Simulation summary

The (110) surface of HfIr2Zn [Fm-3m] (8.8 Å film) was studied in HSE, where its computed band gap equals 0.0 eV.

Within HISS, the CoAsTe (001) surface [P2_13] (8.9 Å thick) is found to have a computed band gap of 1.2 eV.

the Pd3CuZn (110) surface [Cmcm] (7.9 Å thick) was studied in HSE, where its computed band gap equals 0.0 eV.

Within r²SCAN, CrIr4 [I4/m] is found to have a computed band gap of 0.0 eV.

the AlB2-type vanadium diboride (10-11) surface [P6/mmm] (11.7 Å thick) was studied in HSE, where its computed band gap equals 0.0 eV. Experiment gives bulk VB2 (P6/mmm) a band gap of 0 eV (a metal, no gap).

hafnium trialuminide [Fmmm] was studied in HSE, where its computed band gap equals 0.0 eV. Experiment gives HfAl3 (I4/mmm) a band gap of 0 eV (metallic, no gap).

Within PBEsol+DMFT, SrNiSO2 [Cmcm] is found to have a computed band gap of 0.3 eV.

NaYSSe [R3m] was studied in GGA-PBEsol, where its computed band gap equals 1.8 eV.

AgCu7 [P2/m] was studied in r²SCAN, where its computed band gap equals 0.0 eV.

the La2CrO6 (001) surface [C2/c] (8.0 Å thick) was studied in HISS+SOC, where its computed band gap equals 4.1 eV. In the lab, bulk La2CrO6 (C2/c) shows a band gap of 2.39 eV (powder, diffuse reflectance absorption edge).

Within sX-LDA, the AgInSeTe (010) surface [Cc] (8.8 Å thick) is found to have a computed band gap of 1.5 eV.

Within HSE12s, the Mo2Si3C5 (010) surface [Imm2] (22.9 Å thick) is found to have a computed band gap of 0.0 eV.

SrZnAsF [P4/nmm] was studied in r²SCAN+D3(BJ), where its computed band gap equals 1.1 eV.

Within GGA-PBEsol, a (110) film of Ti3RhPt2 (about 8 Å thick ({110} on the underlying tetragonal axes), with Pd for the outermost Pt) is found to have a computed band gap of 0.0 eV.

Within HSE, the (001) surface of CuBiO3 [P21/c] (16.7 Å film) is found to have a computed band gap of 1.8 eV.

Within HISS, the AuSn2 (001) surface [C2/c] (6.4 Å thick) is found to have a computed band gap of 0.0 eV. Experiment gives bulk AuSn2 (Pbca) a band gap of 0 eV (a metal, no gap).

the CaCu2As2 (11-20) surface [P-3m1] (6.0 Å thick) was studied in GGA-PBEsol, where its computed band gap equals 0.0 eV.

Within GW (G₀W₀@PBE), the CoPTe (010) surface [Pca2_1] (11.6 Å thick) is found to have a computed band gap of 0.8 eV.

Within HSE12s, the HfTaGaC (11-20) surface [P-3m1] (7.9 Å thick) is found to have a computed band gap of 0.0 eV.

Within HSE, the LaIr2Ge2 (100) surface [P4/nmm] (4.3 Å thick) is found to have a computed band gap of 0.0 eV. Experimentally, bulk LaIr2Ge2 (P4/nmm) has a band gap of 0 eV (a metal, no gap).

Within r²SCAN+D3(BJ)-ATM, the BaPdAgZn (11-20) surface [R3m] (9.0 Å thick) is found to have a computed band gap of 0.0 eV.

the Au2GaSb (110) surface [I-42d] (11.2 Å thick) was studied in HISS, where its computed band gap equals 0.0 eV.

the Ti5AlPb2 (101) surface [I4/mcm] (4.6 Å thick) was studied in HSE, where its computed band gap equals 0.0 eV.

The (100) surface of Au2AgIn [I-4m2] (8.2 Å film) was studied in r²SCAN, where its computed band gap equals 0.0 eV.

MnPt2Al [P4/mmm] was studied in r²SCAN (remark: not the ground state), where its computed band gap equals 0.0 eV.

BaCuSeF [P4/nmm] was studied in HISS+SOC, where its computed band gap equals 2.9 eV. In the lab, it shows a band gap of 3.0 eV (298 K, bulk sample, undoped).

dinickel boride [Fm-3m] was studied in HSE, where its computed band gap equals 0.0 eV. As measured, Ni2B (I4/mcm) has a band gap of 0 eV (metallic, no gap).

Within DSH, ScGaSi2O7 [C2] is found to have a computed band gap of 7.8 eV.

Au4AgIn [P2/m] was studied in GAM, where its computed band gap equals 0.0 eV.

Within HISS, the Ti2MoSb (110) surface [P4/mmm] (7.2 Å thick) is found to have a computed band gap of 0.0 eV.

the Zr3PtCu2Al3 (10-10) surface [P-62m] (11.4 Å thick) was studied in HSE, where its computed band gap equals 0.0 eV.

the RbNaHgF6 (11-20) surface [P312] (8.8 Å thick) was studied in HSE (remark: doubtful: the cells may differ in a second way, such as a distortion that only some of them made, so their differences needn't come from the stated change), where its computed band gap equals 0.3 eV.